Calculated properties

Calculations on SrTa2O6 (space group P-31m) with r²SCAN+D3(BJ) (remark: doubtful: it includes the strain energy of another functional's geometry) yield a ΔE_f of -3.27 eV per atom.
With PBEsol, we obtain for cubic perovskite KTaO3 (+1% [111] uniaxial strain) a calculated direct band gap of 2.707 eV. Measurements on unstrained KTaO3 (Pm-3m) find a smallest direct gap of 4.35 eV (single crystal, spectroscopic ellipsometry).
Calculations on SrGaAlS4 (space group No. 125) with PBEsol (remark: without LO-TO splitting) yield a maximum zone-center phonon frequency (no LO-TO splitting) of 479 cm⁻¹.
Calculations on ZnCd2S2Se (space group No. 1) with PBEsol yield a volume of 21.0 Å3/atom.
Calculations on CaMgO2 (space group Pmmn) with r²SCAN+D3(BJ)-ATM (remark: without LO-TO splitting) yield a maximum zone-center phonon frequency (no LO-TO splitting) of 552 cm⁻¹.
With SG4, we obtain for InAl3P2SbAs (space group No. 38) a volume of 24.0 Å3/atom.
Calculations on Zr3MoS4Se2Te2 (space group No. 1) with r²SCAN+D3(BJ) yield a ΔE_f of -1.21 eV per atom.
Calculations on Ca3PIBr2 (space group P4/mmm) with r2SCAN yield a ΔE_f of -1.98 eV per atom.